DFT results

* ordered CaHf0.5Ti0.5O3 in I4/m, +0.8% uniaxial strain along [100]: DFT-HSE06 unit-cell edge length c 7.941 Å, theoretical density 5.559 g/cm³, mean nearest-neighbour distance 2.058 Å, shortest center-to-vertex distance in the Ti coordination polyhedron 1.935 Å, largest Ti–ligand distance in the first coordination shell 1.960 Å, average Poisson strain -0.198 %
* C6H2B2Cl2O4 in P-1, at 6 GPa: MACE-MPA-0+D3(BJ) (machine-learned potential) V/N 11.0 Å³ per atom [experiment: C6H2B2Cl2O4 (P-1) at ambient pressure: volume 13.04 Å³/atom (100 K, diffraction)]
* Ba2Hf13O22 in Cmce, on the lattice of Ba2Ti13O22: DFT-r2SCAN mean nearest-neighbour distance 2.044 Å, average distance from the Hf site to its 6 nearest neighbors 2.081 Å
* EuCoRh4P2 in Immm: DFT-HSE06 average DOS within approximately ±0.2 eV of the Fermi level 0.600 states/eV per atom, spin polarization P close to the Fermi level 9.46 %, largest atomic spin magnetic moment 6.718 μ_B
* Hg7S2Te5 in R3m: DFT-HSE06 (remark: doubtful: it includes the strain energy of another functional's geometry) E_form -0.22 eV/atom
* ZnInPTe in R3m: DFT-r2SCAN E_form -0.47 eV/atom
* BeCd3SeTe3 in Amm2: MACE-MPA-0+D3(BJ) (machine-learned potential) V/N 29.8 Å³ per atom
* EuZnSbF in P4/nmm: DFT-PBEsol calculated VBM–CBM gap 0.00 eV
* Hf2BiAs in R-3m: DFT-PBEsol lowest Γ-point phonon frequency excluding acoustic modes (imaginary reported as negative) 102.1 cm-1
* Zr3IrNi3Si5 in R3m: DFT-PBEsol E_form -0.54 eV/atom
* Ti2V2C3 in R3m: GFN1-xTB (tight binding) V/N 10.0 Å³ per atom
* YBiCu2Te4 in P2/m: SCAN0 calculated VBM–CBM gap 2.57 eV